{"compound": "TiO2-II", "space_group": "Pbcn", "system": "+3.6% shear strain between [001] and [100]", "expt.": "TiO2 (Pbcn): band gap 3.18 eV (powder, nanostructure, valence-loss EELS and UV-VIS diffuse reflectance)", "method": "r2SCAN meta-GGA", "calculated band-gap energy [eV]": 3.02}
{"compound": "cubic Ba2NaSr", "space_group": "F-43m, #216", "system": "cell parameters taken from Ba2SrCa", "method": "AM05+SOC", "DOS within ~0.2 eV of E_F [states/eV per atom]": 1.502}
{"compound": "orthorhombic Ge3SiTi2", "space_group": "Amm2, #38", "system": "cell parameters taken from Mo2SiGe3", "method": "r2SCAN meta-GGA", "resistivity ρ at 300 K [μΩ cm]": 26.0}
{"compound": "tetragonal Cs2F5Mo", "space_group": "P4/mmm, #123", "system": "under biaxial strain of +1.5% in the (001) plane", "method": "r2SCAN+SOC", "remark": "not the ground state", "maximum site-projected spin moment [μB]": 2.563, "maximum on-site orbital magnetic moment (absolute value) [μB]": 0.060}